Calculated properties

When ZnMg5Te6 in P31m is calculated with r2SCAN, the volume is 32.8 Å³/atom.
We ran PET-MAD-S 1.6 (machine-learned potential) on Pd3Rb2Se4 in Fddd and found that its formation energy is -0.84 eV/atom.
When AlB2-type scandium diboride in P6/mmm is calculated with LDA, the density of states within about 0.2 eV of the Fermi level is 0.304 states/eV per atom and the mean Fermi velocity is 6.040 10⁵ m/s.
When cubic perovskite rubidium magnesium fluoride in Pm-3m is calculated with PBEsol, the calculated smallest direct gap is 7.288 eV.
We ran PBEsol on wurtzite GaAs in P63mc (+1.5% uniaxial strain along [0001]) and found that its volume is 23.2 Å³/atom. In experiments on unstrained GaAs (F-43m), the volume is 22.59 Å³/atom (diffraction).
When WPI in P-6m2 is calculated with SCAN, the density of states within about 0.2 eV of the Fermi level is 0.503 states/eV per atom.
We ran PBE on ordered Mg0.75Zn0.25O in C2/m and found that its shear modulus (Hill average) is 107.2 GPa and its Young's modulus (Hill average) is 259.6 GPa.
We ran HSE06@PBE on magnesium phosphide in Pn-3m (+1.5% biaxial strain in the (111) plane) and found that its calculated smallest direct gap is 1.774 eV. Measurements on unstrained Mg3P2 (Ia-3) find a band gap of 1.6 eV (approximate value).